DFT results

At the PBEsol level, TaWN (tantalum tungsten nitride) (space group P3m1, #156) shows a mass density of 16.59 g cm⁻³, an average distance from each atom to its closest neighbor of 2.128 angstrom, a cell length a of 3.044 angstrom, a c of 4.723 angstrom and an average distance from the W site to its 3 nearest neighbors of 2.114 angstrom.
At the PBEsol level, TaNbC (tantalum niobium carbide) (space group P3m1, #156) (1 + 1 superlattice) shows a mass density of 11.54 g cm⁻³, an average distance from each atom to its closest neighbor of 2.178 angstrom, a cell length a of 3.103 angstrom, a c of 4.937 angstrom, an average distance between Ta and its 3 nearest neighbours of 2.174 angstrom and an average distance between Nb and its 3 nearest neighbours of 2.185 angstrom.
In experiments on BeSe (F-43m), the density is 4.315 g/cm³ (sphalerite) and a = 5.11 Å (zincblende). At the PBEsol level, zinc-blende BeSe (space group F-43m) shows a mass density of 4.317 g cm⁻³, an average distance from each atom to its closest neighbor of 2.223 angstrom, a cell length a of 5.135 angstrom and an average distance from the Se site to its 4 nearest neighbors of 2.223 angstrom.
As measured, unstrained Mg2Si (cubic, Fm-3m) has a density of 1.94 g/cm³ (298 K). According to PBEsol, Mg2Si (space group Fm-3m) (-2.4% biaxial strain in the (001) plane) has a mass density of 2.096 g cm⁻³, an average distance from each atom to its closest neighbor of 2.703 angstrom, a minimum first-shell coordination distance d_min of Si of 2.703 angstrom, a distance from Si to its farthest first-shell neighbor of 2.703 angstrom and an ε_zz (z normal to the (001) plane) of 1.057 %.
When YSb (Fm-3m) is measured, the density is 5.97 g/cm³ (cubic) and a = 6.165 Å (single crystal, 293 K, single-crystal X-ray diffraction). According to PBEsol, B1 YSb has a mass density of 6.110 g cm⁻³, an average distance from each atom to its closest neighbor of 3.059 angstrom, a cell length a of 6.118 angstrom and an average distance from the Y site to its 6 nearest neighbors of 3.059 angstrom.
At the PBEsol level, ordered Cs0.5Rb0.5Cl (space group P4/mmm, #123) shows a mass density of 3.131 g cm⁻³, an average distance from each atom to its closest neighbor of 3.372 angstrom, an average distance between Rb and its 6 nearest neighbours of 3.372 angstrom and an average distance between Cs and its 6 nearest neighbours of 3.372 angstrom.
At the PBEsol level, W2PdB2 (tungsten palladium boride) (space group Immm, #71) shows a mass density of 14.72 g cm⁻³, an average distance from each atom to its closest neighbor of 2.069 angstrom, a cell length a of 3.218 angstrom, a unit-cell parameter b of 4.752 angstrom, a c of 7.315 angstrom and an average distance from the Pd site to its 4 nearest neighbors of 2.198 angstrom.
According to PBEsol, ordered Hg0.5Zn0.5Se (space group P3m1, #156) has a mass density of 6.881 g cm⁻³, an average distance from each atom to its closest neighbor of 2.503 angstrom, a cell length a of 4.145 angstrom, a c of 6.876 angstrom and an average distance from the Se site to its 4 nearest neighbors of 2.556 angstrom.
According to PBEsol, HfNbC2 (space group P-6m2) has a mass density of 10.19 g cm⁻³, an average distance from each atom to its closest neighbor of 2.284 angstrom, a cell length a of 3.110 angstrom, a c of 5.745 angstrom and an average distance from the Hf site to its 6 nearest neighbors of 2.332 angstrom.
At the PBEsol level, ordered ScSb0.25P0.75 (space group Pm-3m, #221) shows a mass density of 4.149 g cm⁻³, an average distance from each atom to its closest neighbor of 2.703 angstrom, a cell length a of 5.405 angstrom, an average distance between Sb and its 6 nearest neighbours of 2.703 angstrom and an average distance between P and its 6 nearest neighbours of 2.703 angstrom.
According to PBEsol, AuGaO2 (gold gallium oxide) (space group P63/mmc, #194) has a mass density of 10.35 g cm⁻³, an average distance from each atom to its closest neighbor of 2.018 angstrom, a cell length a of 3.001 angstrom, a c of 12.29 angstrom and an average distance from the Au site to its 2 nearest neighbors of 2.076 angstrom.
At the r2SCAN level, KCuP (potassium copper phosphide) (space group P63/mmc, #194) shows a mass density of 3.279 g cm⁻³, an average distance from each atom to its closest neighbor of 2.636 angstrom, a cell length a of 3.879 angstrom, a c of 10.39 angstrom and an average distance from the Cu site to its 3 nearest neighbors of 2.239 angstrom.